Computed values

| formula | symmetry | system | functional | remark | result | expt. |
|---|---|---|---|---|---|---|
| cubic K3Sb | Fm-3m | - | DFT (LDA) | - | wavenumber of the lowest-lying optical phonon at the Brillouin zone centre (negative if imaginary) 65.51 1/cm | - |
| Sn4Ge3C | P-43m, No. 215 | - | DFT-PBE | - | Fermi-level density of states 0.113 states/eV per atom | - |
| zinc-blende ZnS | F-43m | - | DFT-PBEsol | - | polycrystalline shear modulus in the Voigt-Reuss-Hill approximation 34.67 GPa; polycrystalline Young's modulus (Hill) 90.77 GPa; elastic stiffness c11 107.3 GPa; elastic stiffness c12 65.23 GPa; elastic stiffness c44 48.42 GPa | shear modulus = 31.5 GPa (cubic), Young's modulus = 75 GPa (zincblende), C11 = 107.9 GPa (cubic, single crystal, 298 K), C12 = 65 GPa (cubic, single crystal), C44 = 45.1 GPa (cubic, single crystal, 302 K) |
| ordered BaZr0.5Ti0.5O3 | P4/mmm, No. 123 | ε_[001] = -1%, uniaxial | DFT-PBEsol | - | strain energy per atom 1.313 meV atom⁻¹; σ (uniaxial, tension positive) -2.919 GPa | - |
| GeHfO4 | F-43m | - | hybrid DFT (HSE06) | - | computed band gap 6.09 eV | - |
| TaWCr2P4 | Amm2, No. 38 | - | DFT-PBEsol | - | formation energy from the elements -0.63 eV/atom | - |
| Mg2C | Fm-3m | -2.4% uniaxial strain along [001] | DFT-PBEsol | without LO-TO splitting | highest optical phonon frequency at Γ 425 1/cm | - |
| WS2 | P-3m1 | - | PBE+D3(BJ) | - | mass per unit volume 7.962 g/cc; mean NN distance 2.420 Å; cell length a 3.186 Å; lattice constant c 5.883 Å; shortest W nearest-neighbor distance 2.420 Å | WS2 (tungstenite, hexagonal, P63/mmc): density = 7.5 g/cm³ (283 K) |
| Pb2CGe | P3m1, No. 156 | - | PET-OMat-S (machine-learned potential) | - | volume per atom 26.0 Å³/atom | - |
| cuprite Cu2O | - | under +4.5% shear between [001] and [110] | DFT (LDA) | - | orientationally averaged effective hole mass (harmonic average) 0.449 m0 | unstrained Cu2O (Pn-3m): hole mass = 0.58 m_e (cyclotron resonance) |
| Y2PdInSn4 | P4/mmm | - | PET-OMat-S (machine-learned potential) | - | polycrystalline shear modulus in the Voigt-Reuss-Hill approximation 18.87 GPa; polycrystalline Young's modulus (Hill) 51.60 GPa; elastic stiffness c11 80.60 GPa; elastic stiffness c12 65.87 GPa; elastic stiffness c13 50.25 GPa; elastic stiffness c33 89.14 GPa | - |
| ordered Ge0.125Si0.875 | Amm2, No. 38 | +1% strain along [001], no Poisson relaxation | DFT-PBEsol | - | wavenumber of the lowest-lying optical phonon at the Brillouin zone centre (negative if imaginary) 84.04 1/cm | - |
| Ti4CoNi3Si4 | Pm, No. 6 | +2% (001) biaxial strain, out-of-plane dimension fixed | MACE-MPA-0 (machine-learned potential) | - | strain energy per atom 11.74 meV atom⁻¹; ⟨σ∥⟩ (tension positive) 6.799 GPa | - |
| PbSiCSn | R3m, No. 160 | - | SevenNet-0 (machine-learned potential) | doubtful: it includes the strain energy of another functional's geometry | formation energy from the elements 0.36 eV/atom | - |
| α′-Ag3In | Pm-3m, No. 221 | - | DFT (LDA) | - | volume per atom 17.1 Å³/atom | volume = 17.79 Å³/atom (diffraction) |
| LiNbO3-type LiTaO3 | - | ε_[11-20] = -0.75%, uniaxial | DFT-PBE | - | cell length a 5.186 Å; lattice constant c 13.95 Å; mass per unit volume 7.264 g/cc; mean NN distance 1.946 Å; shortest Ta–neighbor distance in the first coordination shell 1.918 Å; maximum first-shell Ta–neighbour separation r_max 2.100 Å | unstrained LiTaO3 (3m, R3c): density = 7.45 g/cm³ (single crystal); unstrained LiTaO3 (R3c): a = 5.154, c = 13.781 Å (single crystal, 298 K, congruent composition) |